| compound | space group | case | theory | computed smallest direct gap [eV] | measured |
|---|---|---|---|---|---|
| orthorhombic InAl2N3 (indium aluminum nitride) | Immm | at the lattice parameters of GaAl2N3 | HSE06@PBE | 4.661 | - |
| cubic Na2MoO4 (sodium molybdate) | Fd-3m | +1.5% (111) biaxial strain, out-of-plane dimension fixed | PBE0@PBE | 6.903 | unstrained Na2MoO4 (Fd-3m): optical gap = 4.57 eV (absorption edge from [F(R)hv]^2 plot, UV-Vis diffuse reflectance) |
| cubic Ba2BiTaO6 | Fm-3m | - | DFT (r2SCAN) | 3.042 | Ba2BiTaO6 (R-3): band gap = 3.2 eV (film, 40 nm, optical absorption) |
| orthorhombic SiTeO4 | Cmmm | - | r2SCAN+D3(BJ) | 1.165 | - |
| Ga2LuAlO6 | R3 | - | RPBE | 3.500 | - |
| cubic PbTe (lead(II) telluride) | Fm-3m | - | DFT (LDA) | 0.569 | smallest direct gap = 0.32 eV (rocksalt, 300 K) |
| tetragonal SrLaGaO4 (strontium lanthanum gallate) | I4mm | under biaxial strain of +0.75% in the (110) plane | WC | 3.438 | - |
| wurtzite indium(III) nitride | - | - | HSEsol | 0.685 | band gap = 0.7 eV (wurtzite, 298 K, approximate) |
| trigonal Sc2GeSb2Se7 | P-3m1 | +1.5% (0001) biaxial strain, out-of-plane dimension fixed | hybrid DFT (HSE06) | 0.844 | - |
| cubic ZrI4 (zirconium tetraiodide) | P-43m | under biaxial strain of +2% in the (001) plane | PBE0@PBE | 4.661 | - |
| trigonal CaMgTe2 (calcium magnesium telluride) | P3m1 | - | PBE0@PBE | 3.798 | - |
| orthorhombic BaSr2Sb2 (barium strontium antimonide) | Cmc21 | - | HSE06@PBE | 1.141 | - |